Simulation summary

InGaAs2 (space group Cm), +1.5% biaxial strain in the (001) plane
functional: r2SCAN+rVV10
mean atomic volume: 25.7 Å³ per atom

YPb2NbO6 (space group C2/m)
functional: hybrid DFT (HSE06)
theoretical E_g: 3.06 eV

MgSiPBi (space group I212121)
functional: DFT (PBEsol)
θ_D^el: 233.3 K

MgCd3Zn2Se6 (space group P3m1)
functional: DFT (PBEsol)
hole eff. mass (directional harmonic avg.): 0.274 m₀
polycrystalline shear modulus in the Voigt-Reuss-Hill approximation: 17.31 GPa
isotropic Young's modulus in the Voigt–Reuss–Hill (VRH) scheme: 46.89 GPa
C11: 76.10 GPa
C12: 42.86 GPa

Mo6GeSi (space group Pm-3)
functional: HSE03
mean atomic volume: 14.6 Å³ per atom

TaNb6Zn (space group Pm-3)
functional: MACE-MPA-0 (machine-learned potential)
aggregate compressional wave velocity V_P: 4.926 km/s
transverse elastic wave velocity in the polycrystal: 2.484 km/s
θ_D^el: 317.1 K

Ca6Se3TeS2 (space group C2/m)
functional: DFT (PBEsol)
aggregate compressional wave velocity V_P: 5.169 km/s
transverse elastic wave velocity in the polycrystal: 3.068 km/s
θ_D^el: 344.8 K

Hg4SSeTe2 (space group P3m1)
functional: Stillinger-Weber (force field)
remark: without LO-TO splitting
highest-frequency Γ mode without LO–TO splitting: 324 cm-1

wurtzite cadmium selenide (space group P63mc), under uniaxial strain of +1% in the [1-100] direction
functional: GW (G₀W₀@PBEsol)
theoretical smallest direct gap: 1.193 eV
experiment: unstrained CdSe (P63mc): band gap 1.74 eV (300 K)

Nb4V2Cu3Au (space group Amm2)
functional: DFT (r2SCAN)
mean atomic volume: 15.2 Å³ per atom

TiIrCu (space group Cmcm)
functional: DFT (PBEsol)
lattice parameter a: 2.973 angstrom
b-axis length: 13.12 angstrom
c: 4.225 angstrom
ρ: 12.24 g/cm^3
mean nearest-neighbour (NN) spacing: 2.597 angstrom
shortest Cu–neighbor distance in the first coordination shell: 2.595 angstrom

CaLiYIn (space group F-43m)
functional: hybrid DFT (HSE06)
mean atomic volume: 27.2 Å³ per atom

FeCo3Ni2 (space group P2/m)
functional: mTASK
magnetic moment per atom: 1.69 μB/atom

GeV2S4Se2 (space group P-3m1)
functional: rVV10
electronic DOS in a window of about ±0.2 eV centered on the Fermi energy: 0.350 states/eV per atom
electron spin polarization in an energy window around E_F: 41.04 %
polycrystalline shear modulus in the Voigt-Reuss-Hill approximation: 23.47 GPa
isotropic Young's modulus in the Voigt–Reuss–Hill (VRH) scheme: 58.63 GPa
C11: 116.6 GPa
C12: 26.21 GPa

ScInSe2 (space group P63/mmc), using the ScInS2 cell parameters
functional: HSE03
lowest q = 0 optical phonon frequency ν_opt (minus sign if imaginary): 49.59 cm-1

ZnAl2Se4 (space group P-42m), +0.75% uniaxial strain along [110]
functional: DFT (PBEsol)
E_strained − E_unstrained: 0.324 meV atom⁻¹
uniaxial stress (tension positive): 0.626 GPa

beryllium nitride (space group P63/mmc)
functional: hybrid DFT (HSE06)
theoretical E_g: 4.66 eV
experiment: Be3N2 (Ia-3): band gap 3.8 eV (film, ellipsometry)

In3Ga2P3As2 (space group Imm2), +2% (001) biaxial strain
functional: MACE-MPA-0+D3(BJ) (machine-learned potential)
lowest q = 0 optical phonon frequency ν_opt (minus sign if imaginary): 54.09 cm-1

In2B2O4SeS (space group Cm)
functional: DFT (PBEsol)
mean atomic volume: 17.4 Å³ per atom

In5Ga2Sb7 (space group I-4m2)
functional: DFT (PBEsol)
E_form: -0.08 eV/atom

K2PbSe2O8 (space group R-3m), -2.4% (11-20) biaxial strain
functional: DFT (PBEsol)
E_strained − E_unstrained: 4.274 meV atom⁻¹
mean in-plane stress (negative in compression): -1.945 GPa

hexagonal zirconium monoxide (space group P-62m), +5.4% shear deformation between [0001] and [1-100]
functional: DFT (r2SCAN)
remark: without LO-TO splitting
highest-frequency Γ mode without LO–TO splitting: 542 cm-1

cubic calcium ferrate(IV)
functional: rVV10+U
remark: without LO-TO splitting
highest-frequency Γ mode without LO–TO splitting: 584 cm-1

FeNiPd7 (space group Fmm2)
functional: MACE-MPA-0 (machine-learned potential)
E_form: -0.06 eV/atom